compound	symmetry	system	experiment	theory	remark	result
SnTi₄Sb	P-3m1, No. 164	(2,2) superlattice	-	GGA-PBEsol	-	density of states N(E) averaged over approximately E_F ± 0.4 eV 1.039 states/eV per atom
NiTlCsSe₂	Imm2, No. 44	-	-	r2SCAN+rVV10	-	cell volume per atom 28 Å3/atom
fluorite-type PtAl2	Fm-3m	-	formation enthalpy -252 kJ/mol, or -0.8706 eV/atom (quoted from the de Boer and Pretorius compilations)	SCAN	doubtful: it includes the strain energy of another functional's geometry	E_form -1.2 eV per atom
Bi₂CaO₄	C2/m, No. 12	-	-	GGA-PBEsol	-	average distance from Bi to its 3 nearest neighbors 2.209 Å
Ni₆SrBa	R-3m, No. 166	(1,1) superlattice	-	PET-OMat-S (machine-learned potential)	-	bulk modulus K 70 GPa
NbTaBi₂O₈	P-1, No. 2	(2,2) superlattice	-	HSE	-	calculated energy gap 3.5 eV
Nb2C	P-3m1	-	Nb2C (β): formation enthalpy -195 kJ/mol (298.15 K)	MACE-MPA-0 (machine-learned potential)	-	E_form -0.5 eV per atom
InAlTi₂N	P2/c, No. 13	(2,2) superlattice	-	r²SCAN	-	average distance from In to its 10 nearest neighbors 2.981 Å; average distance from Al to its 10 nearest neighbors 2.954 Å
Al₃Ni₂CoPtRu	R3m, No. 160	(1,1) superlattice	-	vdW-DF-cx	-	density of states N(E) averaged over approximately E_F ± 0.4 eV 0.788 states/eV per atom; spin polarisation in the vicinity of the Fermi level -31.88 %; largest atomic spin magnetic moment 1.417 μ_B
CsCl-type AlPd	-	-	-	HSE	-	ν_H 0.344; polycrystalline P-wave velocity 5.601 km s⁻¹; v_t (polycrystal) 2.731 km s⁻¹; elastic Debye temperature θ_D 377.2 K
ZnCoGe	Amm2, No. 38	-	-	MACE-MPA-0 (machine-learned potential)	-	modulus of rigidity (Hill average) 59.26 GPa; isotropic Young's modulus in the Voigt–Reuss–Hill (VRH) scheme 154.6 GPa; highest Γ-point phonon frequency of the simulation cell 296.4 cm^-1; ν_H 0.305; polycrystalline P-wave velocity 5.362 km s⁻¹; v_t (polycrystal) 2.842 km s⁻¹
Heusler Co2MnGa	Fm-3m	-	saturation moment per atom 1.01 μB (L21, spontaneous magnetisation at 4.2 or 5 K)	DFT-LDA	-	total magnetic moment per atom 1.0 μB/atom
SnZrSe₂S₂	C2, No. 5	(1,1) superlattice	-	GGA-PBEsol	doubtful	static dielectric constant κ 12
LaAuSbBi	Pmm2	-	-	MACE-MPA-0 (machine-learned potential)	-	E_form -0.7 eV per atom
Ni₄MoV	Pmmm, No. 47	(1,1) superlattice	-	GGA-PBEsol	-	elastic Debye temperature θ_D 492.5 K
Al₂Fe₄TiHf	P4/mmm, No. 123	(1,1) superlattice	-	GGA-PBEsol	-	total magnetic moment per atom 0.2 μB/atom